When Cd₄SSe₃ (P3m1, no. 156) is calculated with DFT (r2SCAN), the lowest zone-centre optic mode frequency (negative when imaginary) is 28.34 1/cm.

When TiWAs₂ (Imm2, no. 44) (biaxial ε∥ = -1%, (010) plane) is calculated with optB88-vdW, the lowest zone-centre optic mode frequency (negative when imaginary) is 132.5 1/cm.

When KNbO3 (Pm-3m) (+2.4% uniaxial strain along [111]) is calculated with PET-MAD-S 1.6 (machine-learned potential), the lowest zone-centre optic mode frequency (negative when imaginary) is -229.2 1/cm.

We ran EAM (force field) on Ti₃Mo₂Cu₅ (P3m1, no. 156) and found that its lowest zone-centre optic mode frequency (negative when imaginary) is 30.69 1/cm.

We ran SevenNet-l3i5 (machine-learned potential) on Au₂N₃I (R3̄m, no. 166) (remark: doubtful: it relaxed to a cell whose proportions differ from the given one's by over 8%) and found that its lowest zone-centre optic mode frequency (negative when imaginary) is -68.60 1/cm.

We ran DFT (PBEsol) on β-quartz GeO₂ (P6₂22, no. 180) and found that its lowest zone-centre optic mode frequency (negative when imaginary) is -109.0 1/cm, its average high-frequency dielectric constant is 2.813, its zero-frequency electronic refractive index (directional average) is 1.677 and its optical anisotropy Δn (ne − no) is 0.012. In experiments on GeO2 (P42/mnm), the electronic permittivity is 4.1 (in the basal plane). In experiments on GeO2 (hexagonal, P3121), the size of the birefringence is 0.04. In experiments on GeO2 (quartz, P3121), the refractive index is 1.735.

When Cu2O (Pn-3m) (+2.4% biaxial strain in the (001) plane, other dimensions held) is calculated with DFT (PBEsol), the lowest zone-centre optic mode frequency (negative when imaginary) is 66.62 1/cm.

When WB₂ (P6/mmm, no. 191) (lattice fixed to that of MgB₂) is calculated with DFT (PBEsol), the lowest zone-centre optic mode frequency (negative when imaginary) is 125.7 1/cm.

When LiAlMn4Se8 (F-43m) is calculated with SevenNet-l3i5 (machine-learned potential) (remark: not the ground state), the lowest zone-centre optic mode frequency (negative when imaginary) is 63.44 1/cm.

When AgNiP (Pnma, no. 62) is calculated with PET-OMat-S (machine-learned potential), the lowest zone-centre optic mode frequency (negative when imaginary) is 48.45 1/cm.

We ran CHGNet 0.3.0 (machine-learned potential) on MgCdZnO₃ (P3m1, no. 156) and found that its lowest zone-centre optic mode frequency (negative when imaginary) is 37.52 1/cm.

We ran SevenNet-0 (machine-learned potential) on YGaAl₂O₆ (Pm, no. 6) and found that its lowest zone-centre optic mode frequency (negative when imaginary) is -112.2 1/cm.

We ran DFT (PBE) on AlLi (P-6m2) and found that its lowest zone-centre optic mode frequency (negative when imaginary) is 205.0 1/cm.

We ran GFN1-xTB (tight binding) on C (Fmmm) (-1% uniaxial strain along [100]) and found that its lowest zone-centre optic mode frequency (negative when imaginary) is 759.5 1/cm.

When Si₂GeSn (P4̄m2, no. 115) (biaxial ε∥ = -1%, (110) plane) is calculated with DFT (PBEsol), the lowest zone-centre optic mode frequency (negative when imaginary) is 66.07 1/cm.

We ran PET-OMat-S (machine-learned potential) on CoSn₂ (I4/mcm, no. 140) (biaxial ε∥ = -1.5%, (001) plane) and found that its lowest zone-centre optic mode frequency (negative when imaginary) is 98.48 1/cm.